Computed values

SrCu4In (F-43m, no. 216) was studied in WC, where its mean atomic volume equals 16.1 Å^3/atom.

Within bond-order (force field), Cd3Se2Te (P3m1, no. 156) (under biaxial strain of +3% in the (0001) plane) is found to have a mean atomic volume of 30.6 Å^3/atom.

Au (R-3m, no. 166) was studied in hybrid DFT (HSE06), where its mean atomic volume equals 17.6 Å^3/atom. In the lab, Au (Fm-3m) shows a volume of 16.96 Å³/atom (diffraction).

PbSnSSe (P2/m, no. 10) (ε_[100] = -1.5%, uniaxial) was studied in GAM, where its mean atomic volume equals 29.5 Å^3/atom.

CaLaPS (R3m, no. 160) was studied in DFT-PBEsol, where its mean atomic volume equals 25.0 Å^3/atom.

K4OBrI (I4mm, no. 107) was studied in SCAN+rVV10, where its mean atomic volume equals 32.0 Å^3/atom.

InGa2AlO6 (R-3) (+1.5% biaxial strain in the (0001) plane) was studied in MACE-MPA-0 (machine-learned potential), where its mean atomic volume equals 11.1 Å^3/atom.

Within DFT-PBEsol, ordered Ti0.25Hf0.75B (Pmm2, no. 25) is found to have a mean atomic volume of 12.1 Å^3/atom.

Zn2P (Fm-3m) was studied in hybrid DFT (HSE06), where its mean atomic volume equals 17.7 Å^3/atom.

MgLaAgSiGe (C222_1, no. 20) was studied in DFT-PBEsol, where its mean atomic volume equals 20.3 Å^3/atom.

La2Ag3Si (Pmm2, no. 25) was studied in DFT-PBEsol, where its mean atomic volume equals 23.0 Å^3/atom.

Within hybrid DFT (HSE06), ordered In0.5Al0.5P (P-4m2, no. 115) is found to have a mean atomic volume of 23.0 Å^3/atom.